Calculated properties

We ran HSE06 on rhombohedral Co2MnMg (space group R-3m, No. 166) and found that its calculated bandgap is 0.00 eV.
When M'-TaLuO4 (+1.5% biaxial strain parallel to (010), zero out-of-plane strain) is calculated with HSE06, the calculated bandgap is 5.69 eV.
We ran HSE06 on wurtz-stannite CdAg2GeS4 and found that its calculated bandgap is 1.80 eV. Experimentally, CdAg2GeS4 (Pna21) has an optical gap of 2.32 eV (at an unstated temperature, by diffuse reflectance spectroscopy).
When rhombohedral RbBrCl2 (space group R-3m, No. 166) (+2% biaxial strain parallel to (0001), zero out-of-plane strain) is calculated with evGW@r²SCAN, the calculated bandgap is 6.23 eV.
When monoclinic SbAs5S3Se6 (space group Cm, No. 8) is calculated with HSE06+D3(BJ), the calculated bandgap is 0.98 eV.
When monoclinic HgBH5 (space group C2/c, No. 15) is calculated with HSE06 (remark: doubtful: two programs disagree under PBEsol), the calculated bandgap is 1.53 eV.
We ran GGA-PBEsol on monoclinic Sn2Ag2SiGeSe8 (space group C2, No. 5) (-3% biaxial strain parallel to (010), zero out-of-plane strain) and found that its calculated bandgap is 0.00 eV.
When tetragonal Ru2LaSrGe2 (space group P4mm, No. 99) is calculated with HISS, the calculated bandgap is 0.00 eV.
We ran SG4 on ZrNbGaC (space group P-3m1) (P3m1 order with 0% unlike pairs) and found that its calculated bandgap is 0.00 eV.
We ran optB88-vdW on tetragonal GeGa2S4 (space group I-4m2, No. 119) and found that its calculated bandgap is 0.00 eV.
When monoclinic AsS2 (space group C2/m, No. 12) is calculated with rev-vdW-DF2, the calculated bandgap is 0.69 eV.
We ran HSE06+D3 on Ga3AlSe3S (space group P3m1) (-1.5% biaxial strain in the (0001) plane) and found that its calculated bandgap is 2.08 eV.
We ran HSE06 on In2TeO6 (space group Cmce) and found that its calculated bandgap is 0.84 eV.
We ran HISS on NpAlGa (space group P6/mmm) (+3.6% biaxial strain in the (0001) plane) and found that its calculated bandgap is 0.00 eV.
We ran HSE06 on rhombohedral Ag5HF4 (space group R-3m, No. 166) and found that its calculated bandgap is 0.00 eV.
We ran WC on tetragonal SnIn3Au12 (space group P4/mmm, No. 123) and found that its calculated bandgap is 0.00 eV.
We ran HSE03 on trigonal Al2TeO6 (space group P-31m, No. 162) (+3% biaxial strain parallel to (11-20), zero out-of-plane strain) and found that its calculated bandgap is 2.77 eV.
When tetragonal TiCaO3 (under uniaxial strain of -2.25% in the [001] direction) is calculated with HSE06, the calculated bandgap is 3.81 eV. Experimentally, unstrained TiCaO3 (orthorhombic, Pnma) has a band gap of 3.6 eV.
We ran WC on tetragonal Al4NiCo5Ti2 (space group I4/mmm, No. 139) and found that its calculated bandgap is 0.00 eV.
When Al4SeS3 (space group Cm) is calculated with MGGAC, the calculated bandgap is 1.97 eV.
We ran HISS on orthorhombic CoMnV6 (space group Cmmm, No. 65) ((010) in-plane biaxial strain of +1.5%) and found that its calculated bandgap is 0.00 eV.
We ran HSE06 on monoclinic Cd3Au4Zr2 (space group C2/m, No. 12) and found that its calculated bandgap is 0.00 eV.
We ran HSE06 on tetragonal Ag4SeO5 (space group I4/m, No. 87) (cell parameters taken from Ag4TeO5) and found that its calculated bandgap is 0.64 eV.
We ran rSCAN on CaF2-type NiSi2 and found that its calculated bandgap is 0.00 eV.